Crystal & Symmetry & System & Theory & Remark & Mean electron effective mass [m_e] & measured \\
\hline
InGaS$_3$ & No. 169 & pressure: 3 GPa & GAM & - & 0.27 & - \\
Lu$_2$CCl$_2$ & No. 166 & pressure: 3 GPa & PBEsol+D3(BJ) & - & 0.40 & - \\
InCuS$_2$ & No. 166 & - & LDA & - & 0.35 & InCuS2 (I-42d): electron mass = 0.16 m_e \\
ScLaSe$_3$ & No. 11 & - & r²SCAN & - & 0.94 & - \\
Ruddlesden-Popper Sr$_2$SnO$_4$ & No. 139 & pressure: 3 GPa & LAK & - & 0.37 & - \\
C$_5$H$_9$NSe$_3$S & No. 1 & - & MVS & - & 1.87 & - \\
Sn$_3$P$_4$ & No. 215 & (111) biaxial strain, ε = +1.6% & r²SCAN & doubtful & 0.28 & - \\
AlN & No. 216 & pressure: 6 GPa & GGA-PBEsol & - & 0.36 & - \\